Simulation summary

orthorhombic Al2YLaO6 (space group Imm2, #44) (-4.5% uniaxial strain along [001]) was studied in DFT (PBEsol), where its lattice parameter a equals 5.321 Å, its cell length b equals 7.608 Å, its unit-cell edge length c equals 5.071 Å, its density ρ equals 6.112 g/cm^3, its nearest-neighbor distance averaged over all atoms equals 1.956 Å and its shortest center-to-vertex distance in the Al coordination polyhedron equals 1.861 Å. rhombohedral ordered MgSn0.5Si0.5O3 (space group R3, #146) (+1.2% uniaxial strain along [0001]) was studied in DFT (PBE), where its lattice parameter a equals 5.077 Å, its unit-cell edge length c equals 13.95 Å, its density ρ equals 4.662 g/cm^3, its nearest-neighbor distance averaged over all atoms equals 1.901 Å, its shortest center-to-vertex distance in the Sn coordination polyhedron equals 2.042 Å and its longest Sn bond length in the first coordination shell equals 2.136 Å. Within r2SCAN meta-GGA, Ge3Si (space group P21/m) is found to have a lattice parameter a of 6.530 Å, a cell length b of 3.950 Å, a unit-cell edge length c of 6.842 Å, a density ρ of 4.630 g/cm^3, a nearest-neighbor distance averaged over all atoms of 2.412 Å and an angle between the a and c axes of the conventional cell of 90.02 degrees. Experimentally, Ga2Y (P6/mmm) has a = 4.211, c = 4.112 Å (diffraction). Within DFT (PBEsol), hexagonal Ga2Y (space group P6/mmm, #191) is found to have a lattice parameter a of 4.161 Å, a unit-cell edge length c of 4.045 Å, a density ρ of 6.251 g/cm^3 and a nearest-neighbor distance averaged over all atoms of 2.648 Å. monoclinic GeSiN2O (space group Cc, #9) was studied in r2SCAN meta-GGA, where its lattice parameter a equals 9.125 Å, its cell length b equals 5.635 Å, its unit-cell edge length c equals 4.985 Å, its density ρ equals 3.751 g/cm^3, its nearest-neighbor distance averaged over all atoms equals 1.692 Å and its angle between the a and c axes of the conventional cell equals 90.76 degrees. In the lab, Te (P3221) shows a = 4.457, c = 5.929 Å (selenium type, hexagonal) and a density of 6.24 g/cm³ (hexagonal-rhombohedral, metallic). tellurium-I was studied in PBE+D3(BJ), where its lattice parameter a equals 4.314 Å, its unit-cell edge length c equals 5.968 Å, its density ρ equals 6.609 g/cm^3 and its nearest-neighbor distance averaged over all atoms equals 2.916 Å. tetragonal CuCoTi2 (space group P4/mmm, #123) was studied in DFT (PBEsol), where its lattice parameter a equals 2.925 Å, its unit-cell edge length c equals 6.217 Å, its density ρ equals 6.812 g/cm^3, its nearest-neighbor distance averaged over all atoms equals 2.566 Å, its shortest center-to-vertex distance in the Cu coordination polyhedron equals 2.632 Å and its longest Cu bond length in the first coordination shell equals 3.109 Å. Within DFT-LDA, RbVMnO6 (space group Imma) is found to have a lattice parameter a of 6.734 Å, a cell length b of 6.904 Å, a unit-cell edge length c of 9.638 Å, a density ρ of 4.259 g/cm^3 and a nearest-neighbor distance averaged over all atoms of 1.927 Å. Within r2SCAN meta-GGA, rhombohedral Nb3Ti2C2N3 (space group R3m, #160) (at 6 GPa) is found to have a lattice parameter a of 3.075 Å, a unit-cell edge length c of 37.76 Å, a density ρ of 7.097 g/cm^3, a nearest-neighbor distance averaged over all atoms of 2.147 Å and a ⟨d⟩ from the Ti site to its 6 NNs of 2.138 Å. Within r2SCAN meta-GGA, monoclinic ordered Ge0.75Sn0.25 (space group P21/m, #11) (+0.8% biaxial strain in the (001) plane) is found to have a lattice parameter a of 6.933 Å, a cell length b of 4.167 Å, a unit-cell edge length c of 7.225 Å, a density ρ of 5.355 g/cm^3, a nearest-neighbor distance averaged over all atoms of 2.536 Å and a shortest center-to-vertex distance in the Sn coordination polyhedron of 2.591 Å. Measurements on Na2GeO3 (Cmc21) find a = 10.845, b = 6.224, c = 4.918 Å (diffraction, on the paper's own axes) and a density of 3.31 g/cm³ (orthorhombic). orthorhombic sodium metagermanate (space group Cmc21, #36) was studied in DFT (PBEsol), where its lattice parameter a equals 10.88 Å, its cell length b equals 6.251 Å, its unit-cell edge length c equals 4.911 Å, its density ρ equals 3.314 g/cm^3 and its nearest-neighbor distance averaged over all atoms equals 1.931 Å. Measurements on AgNO3 (orthorhombic, Pbca) find a density of 4.35 g/cm³. rhombohedral lunar caustic (space group R3m, #160) was studied in DFT (PBEsol), where its lattice parameter a equals 5.050 Å, its unit-cell edge length c equals 8.208 Å, its density ρ equals 4.669 g/cm^3 and its nearest-neighbor distance averaged over all atoms equals 1.529 Å. rhombohedral ordered Na0.5Li0.5Cl0.5I0.5 (space group R3m, #160) was studied in DFT (PBE), where its lattice parameter a equals 4.159 Å, its unit-cell edge length c equals 20.43 Å, its density ρ equals 3.130 g/cm^3, its nearest-neighbor distance averaged over all atoms equals 2.855 Å, its shortest center-to-vertex distance in the Cl coordination polyhedron equals 2.827 Å and its longest Cl bond length in the first coordination shell equals 2.847 Å. Within DFT-LDA, orthorhombic VTi2HfO8 (space group Cmmm, #65) (+1.6% biaxial strain in the (010) plane) is found to have a lattice parameter a of 6.587 Å, a cell length b of 6.469 Å, a unit-cell edge length c of 6.026 Å, a density ρ of 5.860 g/cm^3, a nearest-neighbor distance averaged over all atoms of 1.942 Å and a shortest center-to-vertex distance in the V coordination polyhedron of 1.910 Å. Ta2Mo4CN5 (space group P3m1) (-2% biaxial strain in the (0001) plane) was studied in DFT (PBE), where its lattice parameter a equals 2.839 Å, its unit-cell edge length c equals 17.45 Å, its density ρ equals 11.28 g/cm^3, its nearest-neighbor distance averaged over all atoms equals 2.176 Å, its shortest center-to-vertex distance in the Ta coordination polyhedron equals 2.199 Å and its longest Ta bond length in the first coordination shell equals 2.229 Å. Sn2GePb5 (space group Pmm2) (+1% biaxial strain in the (001) plane) was studied in DFT (PBEsol), where its lattice parameter a equals 4.696 Å, its cell length b equals 9.508 Å, its unit-cell edge length c equals 6.624 Å, its density ρ equals 7.557 g/cm^3, its nearest-neighbor distance averaged over all atoms equals 2.826 Å and its shortest center-to-vertex distance in the Sn coordination polyhedron equals 2.737 Å. Within DFT-LDA, triclinic ordered YGaAl0.5In0.5N3 (space group P1, #1) is found to have a lattice parameter a of 5.237 Å, a cell length b of 5.915 Å, a unit-cell edge length c of 5.934 Å, a density ρ of 5.649 g/cm^3, a nearest-neighbor distance averaged over all atoms of 1.974 Å and a shortest center-to-vertex distance in the Y coordination polyhedron of 2.210 Å. orthorhombic PdMnF4 (space group Cmmm, #65) (no spin) was studied in DFT (PBEsol), where its lattice parameter a equals 7.411 Å, its cell length b equals 7.800 Å, its unit-cell edge length c equals 2.650 Å, its density ρ equals 5.146 g/cm^3 and its nearest-neighbor distance averaged over all atoms equals 1.930 Å. Within DFT-LDA, orthorhombic TaScLi2 (space group Pmm2, #25) (+1.5% uniaxial strain along [100]) is found to have a lattice parameter a of 2.758 Å, a cell length b of 5.230 Å, a unit-cell edge length c of 4.961 Å, a density ρ of 5.563 g/cm^3, a nearest-neighbor distance averaged over all atoms of 2.720 Å and a shortest center-to-vertex distance in the Ta coordination polyhedron of 2.758 Å. Measurements on Cu2ZnSnSe4 (I-42m) find a = 5.692 Å (polycrystal, powder X-ray diffraction) and a density of 5.67 g/cm³ (stannite, 298 K). Within DFT (PBE), Cu2ZnSnSe4 (space group I-42m) is found to have a lattice parameter a of 5.766 Å, a unit-cell edge length c of 11.54 Å, a density ρ of 5.430 g/cm^3 and a nearest-neighbor distance averaged over all atoms of 2.467 Å. TaWNi6 (space group P-6m2) (-2.4% biaxial strain in the (0001) plane) was studied in r2SCAN meta-GGA, where its lattice parameter a equals 4.934 Å, its unit-cell edge length c equals 4.344 Å, its density ρ equals 13.00 g/cm^3, its nearest-neighbor distance averaged over all atoms equals 2.446 Å, its shortest center-to-vertex distance in the Ni coordination polyhedron equals 2.420 Å and its longest Ni bond length in the first coordination shell equals 2.612 Å. InGa3PAs3 (space group Pmm2) was studied in DFT (PBE), where its lattice parameter a equals 4.104 Å, its cell length b equals 8.197 Å, its unit-cell edge length c equals 5.805 Å, its density ρ equals 4.930 g/cm^3, its nearest-neighbor distance averaged over all atoms equals 2.464 Å and its shortest center-to-vertex distance in the In coordination polyhedron equals 2.564 Å. Hf3SnO8 (space group Pmm2) was studied in DFT (PBE), where its lattice parameter a equals 3.572 Å, its cell length b equals 7.239 Å, its unit-cell edge length c equals 5.313 Å, its density ρ equals 9.455 g/cm^3 and its nearest-neighbor distance averaged over all atoms equals 2.048 Å. monoclinic ordered Ta0.25Nb0.75As0.5P0.5 (space group Cm, #8) (+1% biaxial strain in the (001) plane) was studied in DFT (PBEsol), where its lattice parameter a equals 12.05 Å, its cell length b equals 3.398 Å, its unit-cell edge length c equals 6.734 Å, its density ρ equals 8.441 g/cm^3, its nearest-neighbor distance averaged over all atoms equals 2.544 Å and its shortest center-to-vertex distance in the P coordination polyhedron equals 2.510 Å.